Calculated properties

6H-CdI2 (space group P-3m1, No. 164), atomically thin sheet, 2 ML
functional: r²SCAN+D3(BJ)
ionization energy: 6.59 eV

beta-GaS (space group P63/mmc), sheet, 1 layer
functional: r²SCAN+D3(BJ)
ionization energy: 6.60 eV
experimental value: GaS (P63/mmc): ionisation energy 6.5 eV (ultraviolet photoemission in ultrahigh vacuum)

MgCd2S3 (space group Imm2), (010) surface, 6.1 Å film
functional: DFT (r2SCAN)
ionization energy: 6.33 eV

(11-20) trigonal PbAs2O6 surface (space group P-31m, No. 162), 7.5 Å thick film
functional: DFT (PBE)
ionization energy: 7.27 eV

pyrite-type RuS2 (space group Pa-3), (001) surface, 11.2 Å film
functional: DFT (r2SCAN)
ionization energy: 5.18 eV

rhombohedral In2TeSe (space group R3m, No. 160), atomically thin sheet, 2 ML
functional: r²SCAN+D4
remark: doubtful
ionization energy: 5.31 eV

(11-20) rhombohedral SnZnSeTe surface (space group R3m, No. 160), 10.2 Å thick film
functional: DFT (PBE)
ionization energy: 4.78 eV

(11-20) rhombohedral bismuth antimonide BiSb surface (space group R3m, No. 160), 11.2 Å thick film
functional: HSE06@PBE
remark: doubtful: the step to a band edge, which was taken from another method's bands, may not hold here
ionization energy: 4.43 eV